TASK run on manganese aluminium boride MAB phase (space group Cmmm), under biaxial strain of +2.4% in the (001) plane, other dimensions fixed finished: average DOS within approximately ±0.2 eV of the Fermi level = 0.436 states/eV per atom, spin polarisation near the Fermi level = -51.59 %, largest atomic spin magnetic moment = 2.745 μB [observed: unstrained Mn2AlB2 (Cmmm): ordered moment = 0.71 μB (for Mn, 1.6 K, neutron powder diffraction)]
DFT-HSE06 run on Sc2CuAlO5 (space group P3m1), using the Sc2CuGaO5 cell parameters finished: calculated direct gap Eg,dir = 1.377 eV
SevenNet-0 (machine-learned potential) run on Y3Pt2Au3 (space group P-62m) finished: average volume per atom = 22 Å3/atom
DFT-PBEsol run on Mn2Fe3Co2 (space group Cm) finished: average DOS within approximately ±0.2 eV of the Fermi level = 1.501 states/eV per atom, spin polarisation near the Fermi level = 12.95 %, largest atomic spin magnetic moment = 2.268 μB
HSE06+D3 run on GeH3Cl (monochlorogermane) (space group Cmc2_1), under biaxial strain of -1% in the (001) plane finished: average volume per atom = 17 Å3/atom
DFT (LDA) run on Zn3SeTe2 (space group I-4m2) (remark: without LO-TO splitting) finished: top zone-centre optical mode = 228 1/cm
r2SCAN+rVV10 run on ZrTeS4 (space group P2/m) finished: calculated direct gap Eg,dir = 1.235 eV
DFT-r2SCAN run on CsRbCd2Bi2 (space group P4mm) finished: bulk modulus K = 17 GPa